Simulation summary

Sr2AuGaO4 (strontium gold gallium oxide) (P4/mmm) by SevenNet-0 (machine-learned potential) => lowest optical phonon at the zone centre (negative if imaginary) -61.72 cm⁻¹
M'-type LuTaO4, +1% uniaxial deformation along [010] by LAK => mean electron mass 2.15 electron masses
Na2LaYO4 (C2/m), -3% uniaxial strain along [100], other dimensions held by LDA (VWN) => mean electron mass 0.47 electron masses
Ti4GeSi7 (C2), shear strain of +1.2% between the [001] and [010] directions by PBEsol => density of states within about 0.4 eV of the Fermi level 0.365 states/eV per atom
In2GaAlO6 (indium gallium aluminum oxide) (P-6m2), shear strain of +1.5% between the [0001] and [11-20] directions by HSE06@PBE => calculated smallest direct gap 3.452 eV
antifluorite Li2Se (Fm-3m), +0.5% biaxial strain in the (110) plane by PBEsol => calculated smallest direct gap 3.303 eV
AlNbO4 (aluminum niobium oxide) (P-4m2) by WC (remark: doubtful) => hole mass (harmonic mean over directions) 1.020 m_e
SiSe2 (Ibam) by PBE+D3(BJ) => volume 27 Å³ per atom [experiment: volume 28.28 Å³/atom (diffraction)]
Ti4SSeTe6, isolated sheet by PBE+D3(BJ) => mean distance to the nearest neighbour 2.610 Å, height between the outermost atoms 10.12 Å, lattice constant a 3.606 Å, lattice constant b 6.253 Å, mean distance from the Ti site to its 8 nearest neighbours 2.890 Å
Si3GeO8 (Pmmm) by PBEsol => volume 8 Å³ per atom
Li2TaNbO6 (lithium tantalum niobium oxide) (R-3), under 2.5 GPa pressure by PBE => change in volume -1.679 %
NiCoIn intermetallic (P63/mmc) by PBE => density of states within about 0.2 eV of the Fermi level 1.271 states/eV per atom, spin polarisation near the Fermi level -47.92 %, largest spin moment on one atom 0.806 μB
HfZr2TaO8 (hafnium zirconium tantalum oxide) (Amm2) by r2SCAN => density 8.388 g/cm³, mean distance to the nearest neighbour 2.055 Å, lattice constant a 3.586 Å, lattice constant b 7.159 Å, lattice constant c 10.33 Å, mean distance from the Ta site to its 4 nearest neighbours 2.028 Å
AlWMo2 intermetallic (P2/m) by WC => density of states within about 0.2 eV of the Fermi level 0.692 states/eV per atom, mean Fermi velocity 4.113 10⁵ m/s
Ta2InC (tantalum indium carbide) (P63/mmc) by WC => density of states within about 0.2 eV of the Fermi level 0.427 states/eV per atom
VCuO2 (vanadium copper oxide) (P63/mmc), under 3 GPa pressure by PBE => volume 11 Å³ per atom